Simulation summary

At the HSE06 level, the point defect Cs_Ba in BaHOI (Pnma) (doped with 6.25% cesium) shows a calculated widest gap near the Fermi level of 5.020 eV and a calculated gap between filled and empty levels of 0.000 eV.
At the HSE06 level, ZnO2 (Pa-3) shows a calculated widest gap near the Fermi level of 4.477 eV and a calculated gap between filled and empty levels of 4.477 eV. Measurements on ZnO2 (Pa-3) find a band gap of 4.6 eV (nanostructure, optical absorption).
According to HSE06, Sr2CaNAs (Imma) has a calculated widest gap near the Fermi level of 1.096 eV and a calculated gap between filled and empty levels of 1.096 eV.
According to EV93, the neutral point defect As_Zr in half-Heusler ZrIrAs (supercell of 48 atoms) has a calculated widest gap near the Fermi level of 0.486 eV and a calculated gap between filled and empty levels of 0.000 eV.